Simulation summary

ordered W0.5Mo0.5 in C2/m, +0.5% uniaxial deformation along [010]; GGA-PBEsol; maximum first-shell bond length around tungsten: 2.733 Å; ⟨ε_⊥⟩: -0.148 %
In4B2P3Sb2As in Cm; PET-OMAD-S (machine-learned potential); cell volume per atom: 21.0 Å³ per atom
AlF3 in Pm-3m, started as Pm-3m; GGA-PBE (remark: without LO-TO splitting); maximum zone-center phonon frequency (no LO-TO splitting): 627 1/cm
Ba3AsBi in P63/mmc; PET-OMat-S (machine-learned potential) (remark: doubtful: it relaxed to a cell whose proportions differ from the given one's by over 8%); cell volume per atom: 42.9 Å³ per atom
3C-Ag; rev-vdW-DF2; stiffness matrix element C44: 46.45 GPa; Poisson's ratio from the Hill-averaged bulk and shear moduli: 0.363; polycrystalline longitudinal sound velocity: 3.698 km s⁻¹; transverse sound velocity v_t of the polycrystalline aggregate: 1.714 km s⁻¹; elastic-constant Debye temperature T_D: 221.4 K [experiment: C44 43.7 GPa (single crystal), Poisson's ratio 0.38 (fcc), longitudinal speed of sound 3.65 km/s (isotropic), transverse speed of sound 1.59 km/s (293 K, isotropic solid), Debye temperature 220 K (approximate, rounded value)]
InBBi2 in R3m; GGA-PBEsol (remark: doubtful); ⟨v_F⟩: 6.824 10⁵ m/s
ScTaPd6 in P4/mmm, uniaxial strain ∥ [001]: +4.5%, transverse dimensions constant; GGA-PBEsol; energy relative to the unstrained structure: 25.24 meV per atom; uniaxial stress σ (positive in tension): 11.79 GPa
ordered Zr0.5Hf0.5Si2 in F222; GGA-PBE; calculated energy band gap: 0.00 eV
TiW in P4/mmm; r²SCAN; cell volume per atom: 16.5 Å³ per atom
2H-SiC, starting prototype: wurtzite; LDA (remark: doubtful: it includes the strain energy of another functional's geometry); ΔH_f: -0.29 eV per atom [experiment: SiC (phase not stated): formation enthalpy -65.3 kJ/mol (298 K)]
GeSi2N4 in P21/m, +1% uniaxial strain along [001]; GFN1-xTB (tight binding); electron effective mass m*: 0.96 m0
Bi2SbAsSe3Te3, two-dimensional structure, biaxial in-plane strain ε = -2%; GGA-PBE (remark: doubtful); electron affinity: 4.43 eV
rock-salt RbH, -0.75% (001) biaxial strain; GGA-PBEsol; theoretical density: 2.817 g/cc; avg. NN distance r_NN: 2.933 Å; minimum distance from H to its nearest neighbors: 2.933 Å; maximum first-shell bond length around hydrogen: 2.962 Å; out-of-plane strain normal to (001): 0.236 % [experiment: unstrained RbH (rock salt, Fm-3m): density 2.6 g/cm³ (direct determination)]
PbSe, sheet, on the lattice of SnSe; GGA-PBE; electron affinity: 3.22 eV
VSiC2 in Pm; GGA-PBE; theoretical density: 3.854 g/cc; avg. NN distance r_NN: 1.906 Å; lattice parameter a: 5.492 Å; b-axis length: 3.125 Å; lattice parameter c: 12.93 Å; lattice parameter β (conventional cell): 90.19 degrees
ZnMnNiO4 in P4322; r²SCAN; net spin moment: 0.14 μ_B/atom [experiment: ZnMnNiO4 (spinel, Fd-3m): saturation moment per atom 0.124 μB (4.2 K)]
ThO2 in Fm-3m; GGA-PBEsol; cell volume per atom: 14.3 Å³ per atom [experiment: volume 14.57 Å³/atom (diffraction)]
Na6AsPSe8 in P-4; HSE06@PBE; calculated energy band gap: 1.51 eV
Ru2AsSi in Fm-3m; GGA-PBE; direction-averaged ρλ: 9.038 10⁻¹⁶ Ω m²; Poisson's ratio from the Hill-averaged bulk and shear moduli: 0.314; polycrystalline longitudinal sound velocity: 6.141 km s⁻¹; transverse sound velocity v_t of the polycrystalline aggregate: 3.195 km s⁻¹; elastic-constant Debye temperature T_D: 445.2 K
Y4BiAsO4 in C2/m; GGA-PBEsol; ΔH_f: -2.79 eV per atom
ordered Si0.5Ge0.5 in Pmm2, +1.6% (001) biaxial strain; vdW-DF; cell volume per atom: 23.8 Å³ per atom
Rh in Fm-3m; r²SCAN; bulk modulus B_0: 283 GPa [experiment: bulk modulus 267 GPa (fcc, 300 K)]
ordered AlP0.25Sb0.75 in P-4m2, +1.5% shear deformation between [001] and [110]; PET-MAD-S 1.6 (machine-learned potential) (remark: without LO-TO splitting); maximum zone-center phonon frequency (no LO-TO splitting): 386 1/cm
MgZn5O6 in P3m1; HSE06@PBE; calculated E_g (direct): 2.698 eV
AuAgIn in R3m; r²SCAN; cell volume per atom: 19.5 Å³ per atom
wurtzite InN in P6_3mc; r²SCAN (remark: doubtful: the gap is so narrow that the bands may be crossed or inverted); calculated energy band gap: 0.07 eV [experiment: band gap 0.7 eV (300 K, direct)]
wurtzite GaN, uniaxial strain ∥ [1-100]: +2.4%, transverse dimensions constant; HSE06@PBE; calculated E_g (direct): 2.980 eV [experiment: unstrained GaN (2H, P63mc): band gap 3.39 eV (direct)]
SrAgAs in P6_3/mmc, +2.4% uniaxial deformation along [1-100]; MACE-MPA-0 (machine-learned potential); cell volume per atom: 25.7 Å³ per atom [experiment: unstrained SrAgAs (P63/mmc): volume 24.55 Å³/atom (diffraction)]
YGaAl2N4 in C2/m; GGA-PBEsol; bulk modulus B_0: 206 GPa
TiTaNbCo9 in P4mm; GGA-PBE; density of states within about 0.4 eV of the Fermi energy: 1.100 states/eV per atom
ordered Hf0.25Ti0.75Si in Pmmm, +4.5% (001) biaxial strain; r²SCAN; calculated energy band gap: 0.00 eV
Cs2AuInI6 in P4/mmm; PET-OMAD-S (machine-learned potential); cell volume per atom: 39.6 Å³ per atom